Simulation summary

We ran r2SCAN on trigonal CoPt2O6 (No. 162) and found that its V/N is 10 Å³ per atom.
When Nb2Co5Ir (I4/mmm) is calculated with r2SCAN, the V/N is 12 Å³ per atom.
In the lab, CdS (F-43m) shows a volume of 24.81 Å³/atom (diffraction). We ran r2SCAN+rVV10 on rock-salt CdS (No. 225) and found that its V/N is 20 Å³ per atom.
When trigonal Ag2Al3 (No. 164) is calculated with EAM (force field), the V/N is 19 Å³ per atom.
We ran MACE-MPA-0+D3(BJ) (machine-learned potential) on monoclinic Lu3ScH4O4Se4 (No. 8) and found that its V/N is 15 Å³ per atom.
When tetragonal Zr4TaNb4V3N4 (No. 107) is calculated with SevenNet-l3i5 (machine-learned potential), the V/N is 15 Å³ per atom.
When Sr3PbTe4 (P4/mmm) is calculated with PET-OMAD-S (machine-learned potential), the V/N is 35 Å³ per atom.
We ran r2SCAN on orthorhombic Sc4Ru3Co (No. 69) and found that its V/N is 16 Å³ per atom.
Measurements on CuInS2 (I-42d) find a volume of 21.04 Å³/atom (diffraction). We ran LDA on roquesite (CuInS2) and found that its V/N is 20 Å³ per atom.
We ran r2SCAN on monoclinic YBi2Cu3O6 (No. 12) and found that its V/N is 17 Å³ per atom.
We ran PBEsol on orthorhombic LaYPt4Ni6 (No. 71) and found that its V/N is 15 Å³ per atom.
We ran PBEsol on tetragonal InSn (No. 141) and found that its V/N is 26 Å³ per atom.
We ran rev-vdW-DF2 on monoclinic ordered WSe1.75S0.25 (No. 8) and found that its V/N is 20 Å³ per atom.
When monoclinic Sr3MgC8 (No. 8) is calculated with HSE06, the V/N is 18 Å³ per atom.
We ran r2SCAN-L on PtAl2In2Ga (P-4m2) and found that its V/N is 21 Å³ per atom.
When orthorhombic SrEuAg2Cu2Ge4 (No. 21) is calculated with HSE06, the V/N is 20 Å³ per atom.